Simulation summary

crystal, symmetry, case, method, result, expt.
Ag₂ZnIn, I4/mmm, "Cd dopant on an Ag site, 1 in every 16 substituted", r²SCAN, a 4.145 Å; lattice parameter c 8.352 Å; average distance from the dopant site to its 12 nearest neighbors 2.971 Å; relative change in volume per atom 0.905 %, -
MnTiVSe₄, P1, "Sn dopant on a Ti site, 1 in every 4 substituted", HSE, a 7.154 Å; unit-cell parameter b 7.355 Å; lattice parameter c 7.423 Å; average distance from the dopant site to its 6 nearest neighbors 2.691 Å; relative change in volume per atom 2.995 %, -
Sc2S3, Fddd, "La substituting for Sc (site 2 of 2), 1 in 16", r²SCAN, a 7.544 Å; unit-cell parameter b 10.55 Å; lattice parameter c 22.18 Å; average distance from the dopant site to its 6 nearest neighbors 2.789 Å; relative change in volume per atom 3.348 %, -
Ta₄CoP, P4/mcc, -, r²SCAN, a 6.110 Å; lattice parameter c 4.965 Å, -
Cd₂SnSiAs₄, I-42m, "Ag dopant on a Cd site, 1 in every 8 substituted", r²SCAN, a 5.784 Å; lattice parameter c 12.38 Å; average distance from the dopant site to its 4 nearest neighbors 2.563 Å; relative change in volume per atom -0.740 %, -
KAgSe, P4/nmm, -, HSE, a 4.544 Å; lattice parameter c 7.694 Å; crystal density 4.724 g/cm^3; avg. NN distance rNN 2.990 Å; minimum distance between any two atoms 2.809 Å, "a = 4.52, c = 7.59 Å (PbFCl type, X-ray diffraction), density 4.84 g/cm³ (PbFCl type, X-ray density, X-ray diffraction)"
Zr2TiS4Se2, Cm, -, rVV10, "a 19.03 Å; unit-cell parameter b 3.670 Å; lattice parameter c 5.916 Å; crystal density 4.152 g/cm^3; avg. NN distance rNN 2.544 Å; ∠(a, c) of the conventional cell 90.27 degrees", -
In4Ga4As3Sb5, P1, -, r²SCAN, a 6.200 Å; unit-cell parameter b 8.721 Å; lattice parameter c 9.746 Å, -
YbAgSe₂, P2₁2₁2₁, "Hg dopant on an Ag site, 1 in every 8 substituted", r²SCAN, a 4.245 Å; unit-cell parameter b 6.726 Å; lattice parameter c 13.78 Å; average distance from the dopant site to its 4 nearest neighbors 2.712 Å; relative change in volume per atom 0.827 %, -
CsK₃Au₂Sb₂, Pm, -, r²SCAN, a 6.378 Å; unit-cell parameter b 6.791 Å; lattice parameter c 7.073 Å, -
Ti₃GeO₈, P-4m2, "Ta dopant on a Ti site (site 1 of 2), 1 in every 12 substituted", r²SCAN, a 3.755 Å; lattice parameter c 9.638 Å; average distance from the dopant site to its 6 nearest neighbors 1.970 Å; relative change in volume per atom 1.002 %, -
La₂AuCu₄Si₃, C222, "Al dopant on a Si site (5-fold site), 1 in every 9 substituted", r²SCAN, a 6.000 Å; unit-cell parameter b 5.989 Å; lattice parameter c 9.912 Å; average distance from the dopant site to its 5 nearest neighbors 2.517 Å; relative change in volume per atom 0.813 %, -
Nb₃Al₅, P4/mmm, "Ga dopant on an Al site (next to 6 Al and 6 Nb), 1 in every 20 substituted", r²SCAN, a 3.958 Å; lattice parameter c 8.287 Å; average distance from the dopant site to its 12 nearest neighbors 2.844 Å; relative change in volume per atom -0.112 %, -
Ti₃InN, R-3m, "B dopant on a N site, 1 in every 7 substituted", r²SCAN, a 5.939 Å; lattice parameter c 7.272 Å; average distance from the dopant site to its 6 nearest neighbors 2.161 Å; relative change in volume per atom 1.214 %, -
RaFeTeO₆, P312, -, r²SCAN, a 5.106 Å; lattice parameter c 5.982 Å, -
MgGa₂SnAs₄, I-42m, -, r²SCAN, a 5.848 Å; lattice parameter c 11.75 Å, -
ilmenite-type CaSnO₃, -, "Sc dopant on a Sn site, 1 in every 8 substituted", r²SCAN, a 5.510 Å; lattice parameter c 15.28 Å; average distance from the dopant site to its 6 nearest neighbors 2.131 Å; relative change in volume per atom 0.107 %, -
Ga7AlP8, R3m, "Zn substituting for Ga (site 1 of 7), 1 in 21", r²SCAN, a 3.857 Å; lattice parameter c 75.49 Å; average distance from the dopant site to its 4 nearest neighbors 2.351 Å; relative change in volume per atom -0.155 %, -
SnGe₆S₃Te₄, Cm, -, GGA-PBEsol, a 7.198 Å; unit-cell parameter b 27.21 Å; lattice parameter c 4.221 Å, -
HfTiCu₃, P4/nmm, "Ta dopant on a Hf site, 1 in every 8 substituted", r²SCAN, a 3.182 Å; lattice parameter c 14.28 Å; average distance from the dopant site to its 10 nearest neighbors 2.704 Å; relative change in volume per atom -0.678 %, -
scheelite-type CaSeO₄, -, -, r²SCAN, a 5.069 Å; lattice parameter c 11.63 Å, "a = 5.054, c = 11.678 Å (single crystal, single-crystal X-ray diffraction)"
PbFCl-type BaFCl, -, -, r²SCAN, a 4.400 Å; lattice parameter c 7.228 Å; crystal density 4.551 g/cm^3; avg. NN distance rNN 2.839 Å; minimum distance between any two atoms 2.649 Å, "a = 4.394 Å, density 4.51 g/cm³ (tetragonal, 291 K)"
LaAlGe, P63/mmc, "Hf substituting for La (site 1 of 2), 1 in 12", r²SCAN, a 4.270 Å; lattice parameter c 17.63 Å; average distance from the dopant site to its 12 nearest neighbors 3.202 Å; relative change in volume per atom -2.138 %, -
V₅Se₄, I4/m, -, r²SCAN, a 9.262 Å; lattice parameter c 3.344 Å, -
NiAlGe, F-43m, "Pd substituting for Ni, 1 in 8", r²SCAN, a 5.630 Å; average distance from the dopant site to its 8 nearest neighbors 2.535 Å; relative change in volume per atom 2.118 %, -
FeCo₄, P-3m1, "Ru dopant on a Fe site, 25% Ru-doped", r²SCAN, a 2.501 Å; lattice parameter c 20.50 Å; average distance from the dopant site to its 12 nearest neighbors 2.551 Å; relative change in volume per atom 1.236 %, -
Ta₂Si, I4/mcm, "Mg dopant on a Si site, 12.5% Mg-doped", r²SCAN, a 6.203 Å; lattice parameter c 5.068 Å; average distance from the dopant site to its 10 nearest neighbors 2.671 Å; relative change in volume per atom 1.501 %, -
Rb₃Na₂AuSb₂, R-3m, "Bi dopant on a Sb site, 1 in every 8 substituted", r²SCAN, a 5.809 Å; lattice parameter c 28.40 Å; average nearest-neighbor distance at the doped site 2.765 Å; relative change in volume per atom 0.615 %, -
delafossite AgAlO₂, R-3m, "Ta dopant on an Ag site, 1 in every 7 substituted", r²SCAN, a 2.887 Å; lattice parameter c 18.64 Å; average distance from the dopant site to its 2 nearest neighbors 1.970 Å; relative change in volume per atom 1.823 %, -
InGaAl₃P₅, P1, "Ge dopant on an Al site (site 2 of 3), 1 in every 12 substituted", r²SCAN, a 3.942 Å; unit-cell parameter b 5.542 Å; lattice parameter c 10.39 Å; average distance from the dopant site to its 4 nearest neighbors 2.400 Å; relative change in volume per atom 0.064 %, -
LiGeBiTe₃, P3m1, "Sn dopant on a Bi site, 1 in every 4 substituted", r²SCAN, a 4.294 Å; lattice parameter c 10.74 Å; average distance from the dopant site to its 6 nearest neighbors 3.107 Å; relative change in volume per atom -1.664 %, -
YCo₂SiP, I4mm, "C dopant on a P site, 1 in every 5 substituted", GGA-PBEsol, a 3.756 Å; lattice parameter c 9.461 Å; average distance from the dopant site to its 5 nearest neighbors 2.099 Å; relative change in volume per atom -2.459 %, -